Calculated properties

palmierite-type Nb$_{2}$Ba$_{3}$O$_{8}$ (R$\bar{3}$m, #166)
functional: HSE06
net magnetic moment: 0.0 μB/atom

SnTe$_{5}$ (P2/m, #10)
functional: r2SCAN+rVV10
volume: 32 Å³/atom

Al$_{3}$Zr$_{5}$N (P6$_{3}$/mcm, #193), (11$\bar{2}$1) facet
functional: LDA
surface energy: 2.1 J/m2

Ba$_{3}$Si$_{4}$P$_{6}$ (P2$_{1}$/m, #11)
functional: r2SCAN
volume: 24 Å³/atom
observed: volume 23.99 Å³/atom (diffraction)

AlZnAg (P2$_{1}$/m, #11)
functional: derived from VASP (r2SCAN) and from the RPA on formation and cohesion (on r2SCAN's orbitals)
disagreement between the RPA's formation energy and the functional's: 0.018 eV per atom

FeAs2O6 (P-31m)
functional: derived from the RPA on the spins' coupling (on r2SCAN+U's orbitals)
remark: too small to rank the orders
absolute difference in energy between parallel spins and the best other order by the RPA: 3 meV per magnetic atom

HfCo (Pm-3m)
functional: PBEsol+DMFT at 600 K with a fixed double counting, paramagnetic
paramagnet's gap by DMFT: 0.0 eV
mass enhancement by DMFT: 1.74
electronic heat capacity coefficient γ by DMFT, per formula unit: 9.1 mJ/(mol K²)
largest instantaneous local moment along one axis by DMFT: 1.50 μB
paramagnet's largest lasting local moment along one axis by DMFT: 0.49 μB

K2MnO3 (Cmcm)
functional: r2SCAN+U
calculated band gap: 1.4 eV

GaPdLi$_{2}$ (F$\bar{4}$3m, #216)
functional: r2SCAN+rVV10
volume: 14 Å³/atom

hexagonal Ti$_{5}$Si$_{3}$
functional: r2SCAN
density: 4.38 g/cm³
energy above competing phases: -37 meV/atom
cohesive energy: 5.48 eV/atom
states at Fermi level: 0.49 per eV per atom
observed: density 4.32 g/cm³ (hexagonal, X-ray density)

Cu$_{2}$TlSe$_{2}$S (Cmc2$_{1}$, #36)
functional: r2SCAN
calculated band gap: 0.0 eV

Nb$_{4}$Ra$_{4}$O$_{11}$ (P4/mmm, #123)
functional: r2SCAN
shear modulus: 89 GPa
Young's modulus: 224 GPa

MgLi$_{2}$Si (P$\bar{4}$3m, #215), (321) facet
functional: r2SCAN
remark: perhaps lowered by a distortion
surface energy: 0.8 J/m2

AlAsO$_{3}$ (R$\bar{3}$, #148)
functional: diffusion Monte Carlo on cohesion (with LDA's fixed nodes, against r2SCAN)
correction by diffusion Monte Carlo to the cohesive energy: 0.01 eV per atom

Ni$_{2}$LaP$_{2}$ (I4/mmm, #139)
functional: r2SCAN
volume: 16 Å³/atom
observed: volume 15.47 Å³/atom (diffraction)

Y$_{2}$CaTe$_{2}$Se$_{2}$ (P2/m, #10)
functional: r2SCAN
formation energy: -2.0 eV/atom